DFT results

MgCdZn3O5 (R3m), -3% biaxial strain in the (10-10) plane
functional: GGA-PBE
unit-cell parameter a: 3.384 Å
unit-cell parameter c: 40.11 Å
ρ: 5.347 g/cm³
mean nearest-neighbor separation: 1.988 Å
shortest Cd–X distance (X in the first shell): 2.147 Å
first-shell Cd bond distance (max.): 2.207 Å

tetragonal Li5MoNAs2 (P4/mmm)
functional: MACE-MPA-0 (machine-learned potential)
bulk modulus B: 61 GPa

WMoSe4, two-dimensional structure, +1% biaxial strain in its plane
functional: Stillinger-Weber (force field)
ΔE vs. the undeformed cell: 2.741 meV per atom
average in-plane stress (tensile positive): 1.382 N/m

rhombohedral CdHgSSe (R3m)
functional: GGA-PBE
lowest q = 0 optical phonon frequency ν_opt (minus sign if imaginary): 28.74 cm-1

orthorhombic NbWVSi6 (Fmm2)
functional: MACE-MPA-0 (machine-learned potential)
bulk modulus B: 225 GPa

hexagonal MnNiP (P-62m), +0.8% biaxial strain in the (10-10) plane
functional: GGA-PBEsol
volume: 11.0 Å³/atom

alpha-lead(II) oxide (P4/nmm)
functional: rev-vdW-DF2
volume: 20.5 Å³/atom
measured: volume = 19.65 Å³/atom (30 K, diffraction)

ScGe2SbSe5 (P3m1)
functional: r²SCAN
remark: doubtful: it includes the strain energy of another functional's geometry
formation energy: -0.66 eV per atom

orthorhombic Al2GaP3 (Imm2)
functional: GGA-PBEsol
unit-cell parameter a: 3.861 Å
unit-cell edge length b: 11.59 Å
unit-cell parameter c: 5.460 Å
ρ: 2.946 g/cm³
mean nearest-neighbor separation: 2.362 Å

Hg3Sb2P4 (P-43m)
functional: r²SCAN
remark: doubtful
N(E) within ~0.2 eV of EF: 0.138 states/eV per atom

monoclinic GeSi5N8 (Pm), -0.5% biaxial strain in the (010) plane
functional: HSE06@PBE
calculated Eg (direct): 5.806 eV

Sr2CuO2I2, two-dimensional structure
functional: GGA-PBE
electron work function: 6.08 eV

rhombohedral Li2TaNbO6 (R-3)
functional: GGA-PBE
volume: 10.9 Å³/atom

orthorhombic SrCoIn4 (Pmma)
functional: GGA-PBE
unit-cell parameter a: 8.667 Å
unit-cell edge length b: 4.291 Å
unit-cell parameter c: 7.751 Å

cubic ZnTiIr2 (Fm-3m)
functional: PET-OMAD-S (machine-learned potential)
formation energy: -0.69 eV per atom

tetragonal HfWO4 (P4/mmm)
functional: revTPSS
remark: doubtful: it includes the strain energy of another functional's geometry
formation energy: -2.40 eV per atom

KSn4P3O12 (R3c), +2.4% biaxial strain in the (0001) plane
functional: GGA-PBE
unit-cell parameter a: 10.34 Å
measured: unstrained KSn4P3O12 (R3c): a = 9.712, c = 24.363 Å (X-ray diffraction)

monoclinic Bi3V3N8 (Pm)
functional: SevenNet-0 (machine-learned potential)
remark: doubtful: it relaxed to a cell whose proportions differ from the given one's by over 8%
lowest q = 0 optical phonon frequency ν_opt (minus sign if imaginary): -65.68 cm-1

rhombohedral InGa3P4 (R3m), +3% biaxial strain in the (0001) plane, other dimensions held
functional: HSE
calculated electronic band gap: 1.64 eV

Rb2PtH4 (I4/mmm)
functional: optB88-vdW
volume: 20.6 Å³/atom

CdNiTiTe4, two-dimensional structure
functional: WC
total magnetic moment per atom: 0.04 μ_B/atom

trigonal YScO3 (yttrium scandate) (P3m1)
functional: SevenNet-l3i5 (machine-learned potential)
volume: 12.7 Å³/atom

tetragonal GeScSbSe4 (I-4m2)
functional: GGA-PBEsol
ρ: 5.433 g/cm³
mean nearest-neighbor separation: 2.710 Å
unit-cell parameter a: 5.551 Å
unit-cell parameter c: 11.02 Å
average nearest-neighbor distance at the 6-coordinate Sc site: 2.748 Å

rutile tin dioxide, +2% uniaxial strain along [100]
functional: rigid-ion Morse (force field)
ΔE vs. the undeformed cell: 2.667 meV per atom
uniaxial stress σ (positive in tension): 3.618 GPa